DFT results

C30H10F6N2O4S2 (P21/c), at 4 GPa | HSE06+D3(BJ) (remark: doubtful: the cell isn't fully relaxed) | calculated minimum direct energy gap: 1.321 eV
As2BiCsMg3Zn (Pmm2) | hybrid DFT (HSE06) | calculated minimum direct energy gap: 1.081 eV | direction-averaged hole mass mh (harmonic mean): 0.308 m_0
BiF7Pb (P-1) | HISS | calculated minimum direct energy gap: 3.313 eV | direction-averaged hole mass mh (harmonic mean): 2.142 m_0
C7H8N4Te (P21), under biaxial strain of -2% in the (010) plane | HSE06+D3 | calculated minimum direct energy gap: 2.420 eV
NaBa4Ta3O12 (Im-3m), +1.5% shear strain between [110] and [001] | hybrid DFT (HSE06) | calculated minimum direct energy gap: 4.630 eV | ΔE vs. the undeformed cell: 0.821 meV per atom | shear stress component: 1.236 GPa
ClO4Rb (P42/nmc), same cell size and shape as CsO4Cl | PBE0@PBE | calculated minimum direct energy gap: 8.049 eV
In2B3N5 (I-4m2) | TASK | calculated minimum direct energy gap: 1.185 eV
Al3AuO6 (P-1), under 2 GPa pressure | BLYP+D3(BJ) | calculated minimum direct energy gap: 1.690 eV
ordered In0.5Ga0.5P0.75As0.25 (P3m1) | hybrid DFT (HSE06) | calculated minimum direct energy gap: 0.988 eV
CS2 (Cmce), under 4 GPa pressure | GW (G₀W₀@r2SCAN) | calculated minimum direct energy gap: 4.276 eV
GeGaPSe (P3m1) | HSE06+D3(BJ) | calculated minimum direct energy gap: 1.380 eV | direction-averaged hole mass mh (harmonic mean): 0.228 m_0
CdLi4N2 (C2/m), under biaxial strain of +2.4% in the (0001) plane | DFT (PBEsol) | calculated minimum direct energy gap: 1.552 eV
ordered Sn0.2Si0.8C (P3m1) | hybrid DFT (HSE06) | calculated minimum direct energy gap: 3.259 eV
Li2O (Pnma), under biaxial strain of +1.5% in the (100) plane | MN15 | calculated minimum direct energy gap: 8.973 eV
weberite-type La3NbO7 (Pnma), under biaxial strain of -2.4% in the (100) plane | r2SCAN+SOC | calculated minimum direct energy gap: 3.351 eV
K3NaNb4O12 (Im-3m), -1.2% biaxial strain in the (111) plane | hybrid DFT (HSE06) | calculated minimum direct energy gap: 2.890 eV
O3Sc2 (P63mc), under 12 GPa pressure | mBEEF | calculated minimum direct energy gap: 2.496 eV [experiment: O3Sc2 (Ia-3) at ambient pressure: band gap 6.0 eV (approximate)]
CsF6GaHg (P312), shear strain of +3% between the [11-20] and [1-100] directions | hybrid DFT (HSE06) | calculated minimum direct energy gap: 5.169 eV | ΔE vs. the undeformed cell: 0.587 meV per atom | shear stress component: 0.286 GPa
rhombohedral S (R-3), +2.25% biaxial strain in the (0001) plane | HSE06+D3 | calculated minimum direct energy gap: 3.470 eV | direction-averaged hole mass mh (harmonic mean): 2.813 m_0 | ΔE vs. the undeformed cell: 0.960 meV per atom | mean in-plane stress σ∥ (positive = tensile): 0.321 GPa
Ca2TiSnPN3 (Pm), +2.4% biaxial strain in the (001) plane, other dimensions held | DFT (r2SCAN) | calculated minimum direct energy gap: 0.404 eV
Cd4Pb3S6Se (R3m), same cell size and shape as Cd4Hg3S6Se | DFT (PBEsol) | calculated minimum direct energy gap: 1.112 eV
GeO8Pb3 (P2), ε_biax = -4.5% in the (001) plane, all other strains zero | LAK | calculated minimum direct energy gap: 0.571 eV
In2Al4As3P3 (P3m1), +1.5% biaxial strain in the (0001) plane, other dimensions held | optPBE-vdW | calculated minimum direct energy gap: 0.949 eV
hexagonal LiO (P63/mmc) | ωB97X | calculated minimum direct energy gap: 10.10 eV [experiment: optical gap 3.0 eV (powder, 295 K, UV/Vis diffuse reflectance)]
wurtzite CdS, ε = +1% along [1-100], all other strain components zero | hybrid DFT (HSE06) | calculated minimum direct energy gap: 2.161 eV | direction-averaged hole mass mh (harmonic mean): 0.407 m_0 | ΔE vs. the undeformed cell: 0.403 meV per atom | stress along the uniaxial loading direction (positive for tension): 0.849 GPa [experiment: unstrained CdS (P63mc): band gap 2.42 eV, hole mass 0.81 m_e (300 K)]
In2Al4PSb5 (Cm), -1.2% biaxial strain in the (001) plane | ωB97X | calculated minimum direct energy gap: 5.328 eV
CdPbSe2 (P3m1) | hybrid DFT (HSE06) | calculated minimum direct energy gap: 1.868 eV | direction-averaged hole mass mh (harmonic mean): 0.965 m_0
SrCF (C2/m) | DFT (r2SCAN) | calculated minimum direct energy gap: 4.117 eV
KCN (Cc), at 1.5 GPa | DD-PBE0 | calculated minimum direct energy gap: 9.625 eV | median energy of optical transitions: 15.40 eV
C8H32N4O16P4 (I-4), under 1 GPa pressure | TASK | calculated minimum direct energy gap: 8.214 eV
Pb7SSe4Te2 (R-3m), +1.6% uniaxial deformation along [11-20] | BEEF-vdW | calculated minimum direct energy gap: 0.608 eV
BaPb2SeTe2 (Immm), same cell size and shape as SrPb2Te2Se | hybrid DFT (HSE06) | calculated minimum direct energy gap: 1.787 eV